First-principles data

crystal; space group; system; theory; calculated minimum direct energy gap [eV]; lab value
K4SiGeP4; I222; +2% uniaxial strain along [001], other dimensions held; r2SCAN+D3(BJ); 1.752; -
Ba1 S3 Sn1; #167; -; PBEsol+D3; 0.269; -
hcp argon; -; pressurized to 2 GPa; PBEsol+D3(BJ); 8.937; Ar (solid, Fm-3m) at ambient pressure: band gap = 14.3 eV (solid, not at room temperature)
rock salt aluminum nitride; -; biaxially strained by -0.5% in the (111) plane; hybrid DFT (HSE06); 7.428; AlN (F-43m): smallest direct gap = 5.93 eV (film, spectroscopic ellipsometry)
S1 Se1 Si1; #65; -; DFT (LDA); 1.831; -
Br6 La1 Rb1 Tl2; #146; -; HSEsol; 4.849; -
wurtzite ZnS; P63mc; +1% biaxial strain in the (10-10) plane; PBEsol+D3; 2.410; unstrained ZnS (2H, P63mc): band gap = 3.91 eV (2 K, gap at Gamma)
Bi1 Ge1 Se1 Te2; #5; ε_biax = +1% in the (001) plane, all other strains zero; r2SCAN+D3(BJ); 0.517; -
Ga4CO4; I-4; +1.5% uniaxial strain along [110], other dimensions held; r2SCAN+D3(BJ); 2.514; -
ordered Cs0.25Rb0.75HSe; #1; uniaxial strain ε = -2% along [100]; hybrid DFT (HSE06); 3.643; -
LiAgS; F-43m; -; hybrid DFT (HSE06); 1.044; -
rhombohedral perovskite lanthanum aluminum oxide; -; -; vdW-DF-cx; 3.938; band gap = 5.6 eV (perovskite)
half-Heusler lithium zinc arsenide; #216; uniaxial strain ε = -1% along [110]; M11; 5.853; unstrained LiZnAs (F-43m): band gap = 1.51 eV
Cd2 Mg1 Te6 Zn3; #156; -; HISS+SOC; 1.849; -
In1 Rb2 Sb1 Te4; #10; -; DSH; 1.633; -
C6 Hf1 Si5; #146; biaxially strained by -3% in the (0001) plane; GFN1-xTB (tight binding); 1.645; -